Computed values

Formula  Symmetry  Case  Functional  Remark  Result  expt.
Ba2ZrS4  I4/mmm, No. 139  -  GGA-PBE  -  mean atomic volume 28.2 A^3/atom  -
Rb5Li6B11O22  C2  -  rev-vdW-DF2  -  calculated band gap E_g 4.28 eV  -
Cs2ZnSn3Se8  P212121, No. 19  -  optB86b-vdW  -  E_form -0.68 eV per atom  -
Pr3Ga3Ge2O10S3  P-62c, No. 190  -  HSE  -  E_form -2.23 eV per atom  -
MoPt2-type VPt2  -  -  optB86b-vdW  -  mean atomic volume 14.4 A^3/atom  volume = 14.39 Å³/atom (diffraction)
tetragonal CaWO4  -  -  B3LYP  -  bulk modulus 75 GPa  bulk modulus = 74 GPa (scheelite, powder, ADXRD in diamond-anvil cell)
NdB6  Pm-3m, No. 221  -  revTPSS  -  orientation-averaged shear modulus G 115 GPa; aggregate Young's modulus 284 GPa; polycrystalline Poisson's ratio ν 0.237; elastic tensor component C11 481 GPa; elastic tensor component C12 29.9 GPa; elastic tensor component C13 29.9 GPa  C11 = 469 GPa (single crystal, 200 K, ultrasonic), C12 = 73 GPa (single crystal, 200 K, ultrasonic)
triclinic TlSbS2  -  -  HSE06+D3  -  cell length a 6.043 Å; b 6.212 Å; length of lattice vector c 11.618 Å; angle between the b and c axes 101.69 deg; unit-cell angle β 97.94 deg; interaxial angle gamma 104.17 deg  a = 6.123, b = 6.293, c = 11.838 Å (on the paper's own axes)
Li2In2SiSe6  Cc, No. 9  -  PBE+D3  -  calculated band gap E_g 1.46 eV  band gap = 2.54 eV (powder)
RbCuZrS3  Cmcm, No. 63  -  r2SCANh  -  E_form -1.53 eV per atom  -
Nb3Au  Pm-3n  -  BLYP  -  E_form -0.09 eV per atom  -
ZrSnS3  Pnma, No. 62  -  HSE06+D3  -  mean atomic volume 22.5 A^3/atom  volume = 23.63 Å³/atom (295 K, diffraction)
Ca4Al6WO16  I-43m  -  HSEsol  -  orientation-averaged shear modulus G 36.9 GPa; aggregate Young's modulus 97.6 GPa; polycrystalline Poisson's ratio ν 0.323; elastic tensor component C11 117 GPa; elastic tensor component C12 78.9 GPa; elastic tensor component C13 78.9 GPa  -
orthorhombic SiS2  Ibam  -  optB88-vdW  -  E_form -0.66 eV per atom  formation enthalpy = -250.6 kJ/mol (298 K)
Ba3MgTa2O9  P-3m1, No. 164  structure relaxed at the r²SCAN level  B3LYP  -  calculated direct band gap 5.42 eV  -
Ti3SiC2  P63/mmc, No. 194  -  optB86b-vdW  -  orientation-averaged shear modulus G 144 GPa; aggregate Young's modulus 344 GPa; polycrystalline Poisson's ratio ν 0.199; elastic tensor component C11 373 GPa; elastic tensor component C12 91.6 GPa; elastic tensor component C13 107 GPa  shear modulus = 144 GPa (polycrystal, 298 K, resonant ultrasound spectroscopy), Young's modulus = 320 GPa, Poisson's ratio = 0.2 (298 K)
CaZn2  Imma, No. 74  -  OFR2  -  cell length a 4.475 Å; b 7.243 Å; length of lattice vector c 7.403 Å  a = 4.591, b = 7.337, c = 7.667 Å (on the paper's own axes)
γ-Ge3N4  Fd-3m, No. 227  -  r2SCAN0  -  cell length a 8.143 Å  a = 8.213 Å (powder, X-ray diffraction)
Mn2SiO4  Pnma, No. 62  -  HSEsol  -  cell length a 10.483 Å; b 6.205 Å; length of lattice vector c 4.857 Å  a = 10.599, b = 6.253, c = 4.901 Å (neutron powder diffraction, on the paper's own axes)
rock-salt LiH  -  -  B3LYP  -  cell length a 4.003 Å  a = 4.08 Å (NaCl type, 298 K)
ZnMoO4  P-1, No. 2  -  PBE+U  -  static ε_r 9.2  static permittivity = 8.67 (ceramic, microwave frequency)
Eu3Sb4S9  Pnma, No. 62  -  BLYP  it relaxed far from the starting structure  cell length a 17.062 Å; b 4.140 Å; length of lattice vector c 25.008 Å  a = 16.495, b = 4.031, c = 23.843 Å (diffraction, on the paper's own axes)
CsYHgSe3  Cmcm  -  revPBE  -  cell length a 4.354 Å; b 16.836 Å; length of lattice vector c 11.302 Å  a = 4.223, b = 15.839, c = 10.997 Å (153 K, diffraction, on the paper's own axes)
CsLiSO4  Pnma, No. 62  -  GGA-PBEsol  -  cell length a 8.667 Å; b 5.447 Å; length of lattice vector c 9.566 Å  a = 8.82, b = 5.456, c = 9.456 Å (diffraction, on the paper's own axes)
K3YF6  P21/c  -  r2SCANh  the highest polar mode's  zone-center TO phonon frequency 417 1/cm  -
antifluorite Li2Te  -  -  optB86b-vdW  -  calculated band gap E_g 2.49 eV  -
Tl2Te  C2/c, No. 15  -  revPBE+D3  -  cell length a 15.709 Å; b 8.955 Å; length of lattice vector c 31.161 Å; unit-cell angle β 100.78 deg  -
zircon-type TmPO4  -  -  PBE+D3  -  cell length a 6.827 Å; length of lattice vector c 5.974 Å  a = 6.829, c = 5.98 Å (diffraction)
calcium ferrite-type SrIn2O4  -  -  rev-vdW-DF2  -  mean atomic volume 13.4 A^3/atom  volume = 13.10 Å³/atom (diffraction)
α-Sn  -  -  revPBE+D3  -  cell length a 6.553 Å  a = 6.46 Å (α)
CePt  Cmcm  -  GGA-PBE  -  Ce spin moment 0.52 μB  -
Ti2CS  P63/mmc  -  OFR2  -  E_form -1.42 eV per atom  -